Calculated properties

According to HSE, KCdCl₃ (Pnma, #62) has a calculated electronic band gap of 5.07 eV.
At the HSE level, PoO₂ (Fm3̄m, #225) shows a calculated electronic band gap of 2.59 eV.
When RbLuS2 (R-3m) is measured, the band gap is 4.0 eV (doped, band edge in photoluminescence excitation). At the HSE level, RbLuS₂ (R3̄m, #166) shows a calculated electronic band gap of 3.29 eV.
According to HSE, KIrTe2 (R-3m) has a calculated electronic band gap of 1.58 eV.